Simulation summary

According to r²SCAN, Nb2Ni2GeSi (P4mm) has a resistivity at 300 K of 29 μΩ cm.
At the PBEsol level, rhombohedral NaSr$_2$AgCl$_6$ (R3) shows an elastic constant C33 of 31.44 GPa, an elastic constant C44 of 8.90 GPa, a Poisson's ratio (Hill average) of 0.381, a longitudinal speed of sound in a polycrystal of 3.452 km/s, a transverse speed of sound in a polycrystal of 1.515 km/s and an elastic Debye temperature of 168.9 K.
At the r²SCAN level, MgHg4O5 (I-4) shows a highest zone-centre vibration of the computed cell of 511.8 cm⁻¹.
According to HSE06+BSE, monoclinic Si$_2$S$_3$O (C2) has a binding energy of the lowest direct exciton of 0.469 eV and a refractive index at 589 nm with excitons of 2.286.
According to DD-RSH-CAM, β-cristobalite-type GeO2 (I-42d) (+1.2% uniaxial strain along [001]) has a computed smallest direct gap of 8.815 eV. When unstrained GeO2 (rutile, P42/mnm) is measured, the band gap is 4.68 eV (10 K, optical absorption).
According to LDA, InAl3P3Sb (P3m1) has a volume of 23 Å³ per atom.
According to HSE06, cubic TiMo$_2$ (Fd$\bar{3}$m) (remark: doubtful: it includes the strain energy of another functional's geometry) has an energy of formation of 0.0 eV per atom.
According to PET-OMat-S (machine-learned potential), TiNbNi2Zn2 (P-3m1) (-1% uniaxial strain along [1-100]) has a lowest optical phonon at the zone centre (negative if imaginary) of 89.99 cm⁻¹.
At the PBEsol level, tetragonal LiCuAl$_2$S$_4$ (I$\bar{4}$) shows a mean electron mass of 0.43 electron masses.
At the HSE06 level, monoclinic In$_2$BaCl$_2$Br$_2$ (C2/m) (at the lattice parameters of In$_2$PbCl$_2$Br$_2$) shows a computed smallest direct gap of 3.288 eV.
According to rVV10, rhombohedral InSnTe (R$\bar{3}$m) has an energy of formation of -0.2 eV per atom.
At the PBEsol level, CsLi₂AsBr₆ (R3̄, No. 148) shows an elastic constant C33 of 21.57 GPa, an elastic constant C44 of 4.21 GPa, a Poisson's ratio (Hill average) of 0.279, a longitudinal speed of sound in a polycrystal of 2.535 km/s, a transverse speed of sound in a polycrystal of 1.403 km/s and an elastic Debye temperature of 145.1 K.
At the r²SCAN level, Nb2Cu (Fmmm) shows a volume of 16 Å³ per atom.
According to r²SCAN, orthorhombic CaO$_2$ (Immm) (-1.5% equibiaxial strain in (100)) has a volume of 13 Å³ per atom.
At the r²SCAN level, orthorhombic Pb$_3$Ge$_5$ (Amm2) (+2.25% biaxial strain parallel to (010), zero out-of-plane strain) shows a density of states within about 0.2 eV of the Fermi level of 0.205 states/eV per atom, an energy relative to the unstrained cell of 9.584 meV/atom and a mean in-plane stress, positive in tension of 2.114 GPa.
According to r²SCAN, hexagonal Ti$_6$BAs$_2$ (P$\bar{6}$2m) (at the lattice parameters of Ti$_6$BP$_2$) has a mean distance to the nearest neighbour of 2.458 Å and a mean distance from the As site to its 9 nearest neighbours of 2.604 Å.
According to PET-OMAD-S (machine-learned potential), monoclinic HfO$_2$ (P2$_1$/c) (uniaxially strained by +2% along [001]) has a volume of 11 Å³ per atom. In the lab, unstrained HfO2 (P21/c) shows a volume of 11.53 Å³/atom (diffraction).
At the PET-OMat-S (machine-learned potential) level, Mn2As (P4/nmm) shows a lowest optical phonon at the zone centre (negative if imaginary) of 64.85 cm⁻¹.
According to LDA, cubic NiCu (Pm$\bar{3}$m) (remark: without LO-TO splitting) has a top optical phonon of 284 cm⁻¹.
According to PBEsol, cubic Y$_4$O (Pm$\bar{3}$m) has a resistivity at 300 K of 50 μΩ cm.
According to r²SCAN, tetragonal InSn$_7$ (I$\bar{4}$2m) has a volume of 28 Å³ per atom.
According to PET-MAD-S 1.6 (machine-learned potential), AlAgZn (P-6m2) (on the lattice of MgAgZn) (remark: without LO-TO splitting) has a top optical phonon of 177 cm⁻¹.
According to rev-vdW-DF2, rhombohedral AlGeSe (R$\bar{3}$m) has a lowest optical phonon at the zone centre (negative if imaginary) of 42.81 cm⁻¹.
According to vdW-DF-cx, MgZnO2 (P3m1) has a computed smallest direct gap of 1.830 eV. Experimentally, MgZnO2 (alloy, P63mc) has a band gap of 4.5 eV (film).
At the PBEsol level, ZrMoN (P4/nmm) (at 4 GPa) shows a density of states within about 0.2 eV of the Fermi level of 0.418 states/eV per atom.
According to HSE06, CdZn4Se5 (R3m) (-2.25% biaxial strain in the (0001) plane) has a lowest optical phonon at the zone centre (negative if imaginary) of 31.24 cm⁻¹.
According to r²SCAN, tetragonal Al$_4$PAs$_2$Sb (P$\bar{4}$m2) has a volume of 24 Å³ per atom.
At the MACE-MPA-0 (machine-learned potential) level, orthorhombic Pt$_4$AgCu$_5$ (Pmmm) shows an energy of formation of -0.1 eV per atom.
At the r2SCAN-L level, Ni2RhAl (P4/mmm) shows a volume of 12 Å³ per atom.
At the M05-2X level, SiGe (P3m1) (+1.5% biaxial strain in the (0001) plane) shows a computed band gap of 2.6 eV. In experiments on Si0.5Ge0.5 (alloy, amorphous), the optical gap is 1.45 eV (film, hydrogenated a-Si,Ge:H, about 50 at.% Ge, glow discharge, Tauc plot).
At the PBEsol+D3 level, orthorhombic HgCd$_3$Se$_2$Te$_2$ (Cmm2) shows a volume of 29 Å³ per atom.
According to r²SCAN, cubic Cs$_2$MgPbCl$_6$ (Fm$\bar{3}$m) has a computed smallest direct gap of 4.628 eV.